rutile MgF2 (P42/mnm, #136)
functional: GGA-PBEsol
remark: without LO-TO splitting
highest zone-center phonon frequency: 507 cm-1
experiment: highest zone-centre phonon = 511.2 cm⁻¹ (rutile, single crystal, 300 K, Raman spectroscopy)

As2Pd (I4/mmm, #139)
functional: PBE+D3(BJ)
remark: without LO-TO splitting
highest zone-center phonon frequency: 169 cm-1

ordered Zr0.5Ti0.5O2 (I-4m2, #119), -1% biaxial strain in the (001) plane
functional: GGA-PBEsol
remark: without LO-TO splitting
highest zone-center phonon frequency: 677 cm-1
experiment: unstrained Zr0.5Ti0.5O2 (zirconium titanate, Zr/Ti disordered, Pbcn): highest zone-centre phonon = 790 cm⁻¹ (powder, Raman spectroscopy)

LiOH (P4/nmm, #129), -0.8% uniaxial strain along [110]
functional: PBE+D3(BJ)
remark: without LO-TO splitting
highest zone-center phonon frequency: 3783 cm-1
experiment: unstrained LiOH (P4/nmm): highest zone-centre phonon = 3678 cm⁻¹ (powder, infrared absorption)

Ag4In2SnSb (Pmm2, #25)
functional: PBE+D3
remark: without LO-TO splitting
highest zone-center phonon frequency: 155 cm-1

Na2PtZn (P4/mmm, #123)
functional: SevenNet-l3i5 (machine-learned potential)
remark: without LO-TO splitting
highest zone-center phonon frequency: 313 cm-1

anatase-type ZrO2, -1.5% uniaxial strain along [001]
functional: GGA-PBEsol
remark: without LO-TO splitting
highest zone-center phonon frequency: 612 cm-1
experiment: unstrained ZrO2 (monoclinic, P21/c): highest zone-centre phonon = 753 cm⁻¹ (powder, Raman spectroscopy)

YMgBiSb (P4/nmm, #129)
functional: PET-OMat-S (machine-learned potential)
remark: without LO-TO splitting
highest zone-center phonon frequency: 229 cm-1